{"compound": "Ta6Nb5", "space_group": "C2/m", "method": "HSE06", "calculated band gap Eg [eV]": 0.00}
{"compound": "SiAsS", "space_group": "P-1", "method": "HSE06+D3", "calculated band gap Eg [eV]": 2.00}
{"compound": "(1 0 0)-oriented InGaSSe surface", "space_group": "P2/m", "system": "14.2 Å film", "method": "PBEsol", "calculated band gap Eg [eV]": 0.00}
{"compound": "ScPd7Ge2", "system": "film, in (100) orientation,, about 8 Å thick (on the ordered crystal's own axes)", "method": "r2SCAN", "calculated band gap Eg [eV]": 0.00}
{"compound": "(11-20)-oriented ordered AlP0.25As0.75 surface", "space_group": "P3m1", "system": "9.9 Å film", "method": "HISS", "calculated band gap Eg [eV]": 2.61}
{"compound": "(1 0 0)-oriented YTiGe surface", "space_group": "I4/mmm", "system": "4.0 Å film", "method": "HSE12", "remark": "doubtful", "calculated band gap Eg [eV]": 0.41}
{"compound": "Ti8ZnSb2", "space_group": "C2/m", "system": "(100) surface, 13.5 Å film", "method": "HSE06", "calculated band gap Eg [eV]": 0.00}
{"compound": "(11-20)-oriented Cr4AlGeC2 surface", "space_group": "P-6m2", "system": "7.1 Å film", "method": "r2SCAN", "remark": "doubtful", "calculated band gap Eg [eV]": 0.00}
{"compound": "YCo4Sn2Ge4", "space_group": "I-42m", "method": "HSE06", "calculated band gap Eg [eV]": 0.00}
{"compound": "Ba4LaO5", "space_group": "I4", "system": "(100) surface, 4.3 Å film", "method": "PBEsol", "calculated band gap Eg [eV]": 0.00}
{"compound": "(1 1 0)-oriented AuAlS2 surface", "space_group": "P2/c", "system": "15.7 Å film", "method": "LDA", "calculated band gap Eg [eV]": 1.08}
{"compound": "ThOHCl", "space_group": "R-3m", "system": "sheet, 3 layers", "method": "HISS", "calculated band gap Eg [eV]": 6.09}
{"compound": "RbAgZnS2", "space_group": "Cmme", "method": "optB88-vdW", "calculated band gap Eg [eV]": 1.97, "observed": "RbAgZnS2 (alloy, I4/mmm): band gap 2.05 eV (UV-vis diffuse reflectance)"}
{"compound": "K2PbW2O8", "space_group": "R-3m", "method": "DD-PBE0", "calculated band gap Eg [eV]": 6.19}
{"compound": "Sc6CuAuAl4", "space_group": "I4/mmm", "method": "HSE06", "calculated band gap Eg [eV]": 0.00}
{"compound": "Be2Hf", "space_group": "P6/mmm", "system": "(11-20) surface, 5.6 Å film", "method": "LDA", "calculated band gap Eg [eV]": 0.00}
{"compound": "Mg2InAsN4", "space_group": "Pmn21", "method": "SCAN0", "calculated band gap Eg [eV]": 3.96}
{"compound": "MgNi2Al", "space_group": "P4/mmm", "method": "HSEsol", "calculated band gap Eg [eV]": 0.00}
{"compound": "Ta2W", "space_group": "I4/mmm", "system": "(001) surface, 19.5 Å film", "method": "PBEsol", "calculated band gap Eg [eV]": 0.00}
{"compound": "Sb2S3", "space_group": "P-1", "system": "sheet, 1 layer", "method": "HSE06+D3", "calculated band gap Eg [eV]": 3.19, "observed": "bulk Sb2S3 (orthorhombic): band gap 1.7 eV (0 K, approximate)"}
{"compound": "(1 1 0)-oriented MoPtPdNi surface", "space_group": "P4mm", "system": "7.7 Å film", "method": "r2SCAN", "calculated band gap Eg [eV]": 0.00}
{"compound": "Ca2BiPO6", "space_group": "Cmc21", "method": "HSE06", "calculated band gap Eg [eV]": 4.75}
{"compound": "(11-20)-oriented CsCaSbBr6 surface", "space_group": "P312", "system": "14.7 Å film", "method": "HISS", "calculated band gap Eg [eV]": 4.09}
{"compound": "(11-20)-oriented Ti2AgAl3 surface", "space_group": "P3m1", "system": "4.4 Å film", "method": "HSE06", "calculated band gap Eg [eV]": 0.00}